First-principles data

NaCrAs2O7 (P21) / r²SCAN / maximum spin magnetic moment on a single atom 2.870 Bohr magnetons
nickel zirconium fluoride NiZrF₆ (Fm3̄m, no. 225) / PW91 / maximum spin magnetic moment on a single atom 1.750 Bohr magnetons
NiNb2O6 (P-1), on the lattice of NiV2O6 / r²SCAN / maximum spin magnetic moment on a single atom 1.545 Bohr magnetons
GeNi₂O₄ (I4̄2m, no. 121), on the lattice of GeCu2O4 / GGA-PBEsol / maximum spin magnetic moment on a single atom 0.156 Bohr magnetons; vs experimental value: unstrained GeNi2O4 (cubic, Fd-3m): ordered moment = 2.2 μB (for Ni, 4.2 K)
Fe2Zn2OF6 (Fd-3m) / PBE+U / maximum spin magnetic moment on a single atom 3.780 Bohr magnetons
CrGaS₂I₂, two-dimensional structure / RPBE / maximum spin magnetic moment on a single atom 3.169 Bohr magnetons
monoclinic NiWO₄, -0.75% biaxial strain in the (001) plane / GGA-PBE / maximum spin magnetic moment on a single atom 1.548 Bohr magnetons / total energy per atom referenced to zero strain 1.209 meV/atom / average in-plane normal stress (+ tensile, − compressive) -2.063 GPa; vs experimental value: unstrained NiWO4 (P2/c): ordered moment = 2.25 μB (single crystal, for Ni, single-crystal neutron diffraction)
copper manganese niobium oxide Cu₂Mn₃NbO₈ (P6₃mc, no. 186) / PBE+U / maximum spin magnetic moment on a single atom 4.210 Bohr magnetons
TaMoO4 (P21/c), +2.25% shear strain between [001] and [010] / GGA-PBE / maximum spin magnetic moment on a single atom 2.366 Bohr magnetons / total energy per atom referenced to zero strain 1.674 meV/atom / tangential stress 2.151 GPa
manganese tin oxide MnSnO₃ (R3̄, no. 148), on the lattice of MnGeO3 / mBJ / maximum spin magnetic moment on a single atom 4.469 Bohr magnetons
lead manganese selenide PbMnSe₂ (I4₁/amd, no. 141), on the lattice of CaMnSe2 / r2SCAN+rVV10 / maximum spin magnetic moment on a single atom 4.363 Bohr magnetons
potassium nickel germanide K₄Ni₇Ge₂ (R3̄m, no. 166) / GGA-PBE / maximum spin magnetic moment on a single atom 0.580 Bohr magnetons
gadolinium gallium aluminum oxide GdGaAl₂O₆ (Cm, no. 8), on the lattice of InGaAl2O6 / GGA-PBEsol / maximum spin magnetic moment on a single atom 6.616 Bohr magnetons
strontium yttrium vanadium oxide Sr₃YVO₆ (C2/c, no. 15) / PBE+U / maximum spin magnetic moment on a single atom 1.820 Bohr magnetons
CePO4 (P6222) / GGA-PBEsol / maximum spin magnetic moment on a single atom 0.978 Bohr magnetons
MnBi2Te4, sheet / r²SCAN / maximum spin magnetic moment on a single atom 4.290 Bohr magnetons
cobalt chloride CoCl₂, two-dimensional structure, +4% uniaxial strain along a shortest lattice vector / LDA (VWN)+U / maximum spin magnetic moment on a single atom 2.666 Bohr magnetons
nickel bismuth tin oxide NiBi₂SnO₆ (Cm, no. 8) / GGA-PBE (remark: not the ground state; doubtful) / maximum spin magnetic moment on a single atom 1.528 Bohr magnetons
zirconium chromium silicide ZrCr₆Si₆ (P6/mmm, no. 191) / GGA-PBE / maximum spin magnetic moment on a single atom 0.000 Bohr magnetons
AuFeMn2O6 (R3) / HSE / maximum spin magnetic moment on a single atom 3.901 Bohr magnetons
manganese nickel vanadium oxide MnNiV₄O₁₂ (C2, no. 5) / PBE+U / maximum spin magnetic moment on a single atom 4.560 Bohr magnetons
copper chromium manganese oxide CuCrMnO₄ (Imma, no. 74) / r²SCAN / maximum spin magnetic moment on a single atom 4.230 Bohr magnetons
barium strontium manganese oxide BaSrMn₂O₆ (P6̄m2, no. 187), spins alternating (0001) planes / r²SCAN / maximum spin magnetic moment on a single atom 2.699 Bohr magnetons / ΔE vs. FM start -169.6 meV per Mn atom
barium calcium manganese oxide BaCaMn₂O₆ (P6̄m2, no. 187) / GGA-PBE (remark: not the ground state) / maximum spin magnetic moment on a single atom 2.720 Bohr magnetons